La3Rh2CdGa2 (Amm2, no. 38) by r2SCAN meta-GGA -> atomic volume 24.0 Å³ per atom
Zn4InGaO7 (P63/mmc, no. 194) by MACE-MPA-0+D3(BJ) (machine-learned potential) -> atomic volume 12.1 Å³ per atom
SmYCo (Immm) by DFT (PBEsol) (remark: doubtful) -> atomic volume 24.4 Å³ per atom
CCl3F3Si (C2/m) by r2SCAN+rVV10 -> atomic volume 20.1 Å³ per atom; vs experiment: volume 21.24 Å³/atom (diffraction)
C6H2Cl2O4 (P21/c, no. 14), biaxially strained by -1% in the (001) plane by rVV10 -> atomic volume 12.0 Å³ per atom; vs experiment: unstrained C6H2Cl2O4 (P21/c): volume 12.31 Å³/atom (100 K, diffraction)
B11 TiAg, -0.8% strain applied along the [110] axis by PET-OMAD-S (machine-learned potential) -> atomic volume 16.5 Å³ per atom; vs experiment: unstrained TiAg (P4/mmm): volume 17.17 Å³/atom (diffraction)
TaNb3C4 (P21/m), at 3 GPa by r2SCAN+rVV10 -> atomic volume 11.2 Å³ per atom
W2Re3S6Se4 (Cm), at 4 GPa by rev-vdW-DF2 -> atomic volume 17.6 Å³ per atom
CoPd2PtTe6 (R-3, no. 148) by HSE06 hybrid DFT -> atomic volume 22.9 Å³ per atom
Cd3Zn5S6Te2 (P3m1, no. 156), biaxially strained by -0.8% in the (0001) plane by HSE06 hybrid DFT -> atomic volume 23.9 Å³ per atom
AgBi (Pmma, no. 51) by rev-vdW-DF2 -> atomic volume 24.7 Å³ per atom
Mo2Mn3Al (Cmmm, no. 65) by r2SCAN meta-GGA -> atomic volume 12.7 Å³ per atom